When Ba2TiTa2O6(BO3)2 (R-3) is calculated with r²SCANh (remark: without LO-TO splitting), the top zone-centre optical mode is 1184 cm^-1.
We ran r²SCAN on MnSi4P5 (P1) (remark: without LO-TO splitting) and found that its top zone-centre optical mode is 529 cm^-1.
We ran HSE on LiGeBO3 (P63) (remark: without LO-TO splitting) and found that its top zone-centre optical mode is 1264 cm^-1.
We ran r²SCAN on Ba3Hf2O7 (I4/mmm) (remark: without LO-TO splitting) and found that its top zone-centre optical mode is 673 cm^-1.
When strontium bromate (P21) is calculated with r²SCAN (remark: without LO-TO splitting), the top zone-centre optical mode is 838 cm^-1.
We ran r²SCAN on Si31C33 (P3m1) (remark: without LO-TO splitting) and found that its top zone-centre optical mode is 976 cm^-1.
When Tl2InSbSe4 (R-3m) is calculated with r²SCAN (remark: without LO-TO splitting), the top zone-centre optical mode is 194 cm^-1.
When Na6SrCaFe4(PO4)6 (R-3) is calculated with r²SCAN+U (remark: without LO-TO splitting), the top zone-centre optical mode is 1138 cm^-1.
We ran r²SCANh on Bi4Ti3O12 (Aea2) (remark: without LO-TO splitting) and found that its top zone-centre optical mode is 865 cm^-1.
We ran r²SCAN on calcite lutetium borate (remark: without LO-TO splitting) and found that its top zone-centre optical mode is 1252 cm^-1.
When magnesium tungstate (C2/m) is calculated with r²SCANh (remark: without LO-TO splitting), the top zone-centre optical mode is 1033 cm^-1. Measurements on MgWO4 (P2/c) find a highest zone-centre phonon of 917 cm⁻¹ (Raman spectroscopy).
When Cu2ZnSiTe4 (I-42m) is calculated with HSE06+D3 (remark: without LO-TO splitting), the top zone-centre optical mode is 384 cm^-1.
We ran HSEsol on TlAu2ScCl6 (C2/m) (remark: without LO-TO splitting) and found that its top zone-centre optical mode is 339 cm^-1.
We ran r²SCAN on GeSiAs2 (Cm) (remark: without LO-TO splitting) and found that its top zone-centre optical mode is 502 cm^-1.
When CaMg5Ta2O2N6 (Imm2) is calculated with r²SCAN (remark: without LO-TO splitting), the top zone-centre optical mode is 808 cm^-1.
When Mg4BeSi10O25 (Cmme) is calculated with LDA (remark: without LO-TO splitting), the top zone-centre optical mode is 1240 cm^-1.
We ran r²SCAN0 on PrLuTeO6 (I4) (remark: without LO-TO splitting) and found that its top zone-centre optical mode is 791 cm^-1.
We ran r²SCAN on BSO4F (P3) (remark: without LO-TO splitting) and found that its top zone-centre optical mode is 1417 cm^-1.
We ran PBE0 on RbSc2NbO6 (R-3) (remark: without LO-TO splitting) and found that its top zone-centre optical mode is 707 cm^-1.
When CaGe3Se4 (R3m) is calculated with B3LYP (remark: without LO-TO splitting), the top zone-centre optical mode is 188 cm^-1.
We ran HSE06+D3 on Bi2Te2Se (R-3m) (remark: without LO-TO splitting) and found that its top zone-centre optical mode is 163 cm^-1. Experiment gives it a highest zone-centre phonon of 155 cm⁻¹ (at 10 K, by Raman scattering, on a single crystal).
When Pb3SnGe4Te8 (R3m) is calculated with r²SCAN+rVV10 (remark: without LO-TO splitting), the top zone-centre optical mode is 151 cm^-1.
We ran r²SCAN on rubidium phosphate (Pnma) (remark: without LO-TO splitting) and found that its top zone-centre optical mode is 1030 cm^-1.
When SrAcGaTiO6 (P21/m) is calculated with PBE0 (remark: without LO-TO splitting), the top zone-centre optical mode is 806 cm^-1.